Calculated properties

DFT (PBE) gives monoclinic Ag$_6$STeI$_2$ [C2] (-0.75% [001] uniaxial strain) a lattice constant a of 7.174 Å, a lattice constant b of 7.394 Å, a lattice constant c of 10.13 Å, a density of 6.555 g/cm³, a mean distance to the nearest neighbour of 2.688 Å and a shortest distance from Ag to its first shell of neighbours of 2.539 Å.
PET-OMat-S (machine-learned potential) predicts that orthorhombic ruthenium vanadium tantalum oxide RuV$_4$TaO$_{12}$ [Cmmm] has a lowest optical phonon at the zone centre (negative if imaginary) of -237.1 cm⁻¹.
DFT (PBE) gives rhombohedral gallium aluminum oxide GaAlO$_3$ [R3c] (-3% [0001] uniaxial strain) (remark: without LO-TO splitting) a top optical phonon of 703 cm⁻¹.
PBEsol0 predicts that rhombohedral PbSb$_2$Te$_4$ [R$\bar{3}$m] (+4.5% biaxial (0001) strain at constant perpendicular cell length) has a calculated smallest direct gap of 1.142 eV.
SevenNet-l3i5 (machine-learned potential) gives cubic PtSi (platinum monosilicide) [F$\bar{4}$3m] a volume of 19.9 Å³ per atom. In the lab, PtSi (Pnma) shows a volume of 14.79 Å³/atom (diffraction).
rSCAN predicts that NbMoCN [C2] (-2% biaxial strain in the (001) plane) has a volume of 10.3 Å³ per atom.
r2SCAN+rVV10 predicts that rhombohedral Mg$_2$PBr [R3m] has a mean electron mass of 0.23 electron masses.
DFT (PBEsol) gives orthorhombic titanium tantalum silicide TiTaSi$_4$ [Amm2] (+1% [010] uniaxial strain) a longest distance from Ta to its first shell of neighbours of 2.926 Å and a mean transverse strain of -0.330 %.